{"compound": "Al4 S2 Se3", "space_group": "No. 12", "method": "r²SCAN-L", "near-Fermi-level density of states (DOS, window half-width ≈ 0.2 eV) [states/eV per atom]": 0.232}
{"compound": "Ge1 Pd4 Si1", "space_group": "No. 123", "method": "PBEsol", "near-Fermi-level density of states (DOS, window half-width ≈ 0.2 eV) [states/eV per atom]": 0.312, "Hill-averaged shear modulus GH [GPa]": 47.87, "E_Hill [GPa]": 131.3, "elastic stiffness coefficient c11 [GPa]": 222.5, "elastic stiffness coefficient c12 [GPa]": 175.4, "elastic stiffness coefficient c13 [GPa]": 130.8}
{"compound": "Al1 C1 N1 Si1", "space_group": "No. 156", "system": "under uniaxial strain of -2.4% in the [11-20] direction, other dimensions fixed", "method": "LDA", "E(ε) − E(0) [meV atom⁻¹]": 8.650, "uniaxial tensile stress (negative in compression) [GPa]": -11.53}
{"compound": "Al1 Be4 Ir1", "space_group": "No. 216", "method": "MS-B86bl", "hole effective mass (harmonic mean over directions) [m₀]": 0.272}
{"compound": "wurtzite BeO", "space_group": "P63mc", "system": "+6.75% shear strain between [1-100] and [11-20]", "method": "r²SCAN+D3(BJ)-ATM", "remark": "without LO-TO splitting", "ω_max(Γ) [cm⁻¹]": 903, "experiment": "unstrained BeO (bromellite, P63mc): highest zone-centre phonon = 1097 cm⁻¹ (Raman)"}
{"compound": "C6 Ti3 W1 Zr2", "space_group": "No. 123", "method": "HSE06", "near-Fermi-level density of states (DOS, window half-width ≈ 0.4 eV) [states/eV per atom]": 0.230}
{"compound": "Bi1 H2 S4 Sb1", "space_group": "No. 8", "method": "rVV10", "V/N [A^3/atom]": 23}
{"compound": "As1 In2 Li1 Te2", "space_group": "No. 119", "method": "PBEsol", "computed Eg^dir [eV]": 0.578}
{"compound": "Cd6 S3 Se2 Te1", "space_group": "No. 157", "method": "PET-OMat-S (machine-learned potential)", "formation enthalpy [eV/atom]": -0.6}
{"compound": "PbSbO2F", "space_group": "P21/m", "method": "HSE06+BSE", "589 nm refractive index with excitonic contributions included": 2.378}
{"compound": "Ag1 Au1 K2 Te2", "space_group": "No. 187", "method": "r²SCAN", "lattice parameter along the a axis [Å]": 4.748, "unit cell dimension c [Å]": 9.709, "mass per unit volume [g/cm^3]": 5.591, "average nearest-neighbor distance [Å]": 3.048}
{"compound": "Zr3V2Zn", "space_group": "P4/mmm", "method": "r²SCAN", "remark": "not the ground state; doubtful", "near-Fermi-level density of states (DOS, window half-width ≈ 0.2 eV) [states/eV per atom]": 1.494}
{"compound": "Hf2N", "space_group": "R-3m", "method": "PBEsol", "Debye temperature (elastic) [K]": 239.7}
{"compound": "Ca6 K2 La3 Sr1", "space_group": "No. 107", "method": "HSE06", "formation enthalpy [eV/atom]": 0.1}
{"compound": "Cd1 Pb4 Se4 Te1", "space_group": "No. 87", "method": "HSE06", "hole effective mass (harmonic mean over directions) [m₀]": 0.321}
{"compound": "Ba1 Lu2 Se3", "space_group": "No. 164", "method": "MACE-MPA-0 (machine-learned potential)", "elastic stiffness coefficient c44 [GPa]": 48.50, "ν (Hill average)": 0.280, "speed of sound (longitudinal, polycrystalline) [km s⁻¹]": 3.722, "transverse sound velocity vt of the polycrystalline aggregate [km s⁻¹]": 2.057, "Debye temperature (elastic) [K]": 228.5}
{"compound": "Cu1 Sn2", "space_group": "No. 225", "method": "vdW-DF2", "remark": "doubtful", "near-Fermi-level density of states (DOS, window half-width ≈ 0.2 eV) [states/eV per atom]": 0.646, "mean magnitude of the group velocity on the Fermi surface [10⁵ m/s]": 9.248}
{"compound": "Ru1 Ti1 V2", "space_group": "No. 71", "method": "r²SCAN", "lattice parameter along the a axis [Å]": 3.010, "lattice parameter b [Å]": 4.147, "unit cell dimension c [Å]": 8.911, "mass per unit volume [g/cm^3]": 7.487, "average nearest-neighbor distance [Å]": 2.564}
{"compound": "BaCaMg", "space_group": "Imma", "method": "r²SCAN", "resistivity ρ at 300 K [micro-ohm cm]": 76}
{"compound": "Na1 Rb1 S1", "space_group": "No. 216", "method": "r²SCAN", "V/N [A^3/atom]": 32, "experiment": "Na1 Rb1 S1 (P4/nmm): volume = 27.78 Å³/atom (diffraction)"}
{"compound": "Cs1 Na2 Sc3 Se6", "space_group": "No. 8", "method": "AM05", "V/N [A^3/atom]": 26}
{"compound": "Hg2 Mg1 S4 Zn1", "space_group": "No. 160", "method": "PBEsol", "V/N [A^3/atom]": 23}
{"compound": "Cl4 Ga1 Mo1 O1", "space_group": "No. 5", "method": "HSE06", "remark": "doubtful", "me* [m₀]": 1.89}
{"compound": "Nb1 O4 Sr2", "space_group": "No. 139", "system": "at 10 gigapascals", "method": "TM", "near-Fermi-level density of states (DOS, window half-width ≈ 0.2 eV) [states/eV per atom]": 0.382}
{"compound": "Br4 Cs1 Cu2 Li1", "space_group": "No. 23", "method": "LDA", "mean electronic dielectric constant ε∞": 3.245, "direction-averaged n(0)": 1.801}
{"compound": "As4 Rh4 S3 Se1", "space_group": "No. 8", "method": "r²SCAN", "highest zone-center phonon frequency of the computed cell [cm⁻¹]": 358.8, "ΔH_mix relative to RhAsS (Pmn21) and RhAsSe (Pmn21) [meV atom⁻¹]": 7.606}
{"compound": "Al2 C1 N1 O1 Sc1", "space_group": "No. 166", "method": "PBEsol", "frequency of the lowest Γ-point optical mode (negative values denote imaginary frequencies) [cm⁻¹]": 110.5}
{"compound": "As2 Hg1 Sr2", "space_group": "No. 36", "method": "PBEsol", "remark": "doubtful: the gap is so narrow that the bands may be crossed or inverted", "computed band gap [eV]": 0.1}
{"compound": "Lu2 S2 Te1", "space_group": "No. 71", "system": "at the lattice parameters of Sc2S2Te", "method": "r²SCAN", "average nearest-neighbor distance [Å]": 2.628, "average of the 6 shortest interatomic distances from the Lu site [Å]": 2.699}
{"compound": "Ga3 Hf1 O3 Zr5", "space_group": "No. 8", "method": "PBEsol", "formation enthalpy [eV/atom]": -1.5}
{"compound": "Au1 Hg2 In1 Te4", "space_group": "No. 121", "method": "PBEsol", "remark": "without LO-TO splitting", "ω_max(Γ) [cm⁻¹]": 161}
{"compound": "Al2WO6", "space_group": "P-31m", "system": "-3.6% biaxial strain in the (0001) plane", "method": "r²SCAN+D3(BJ)-ATM", "V/N [A^3/atom]": 9}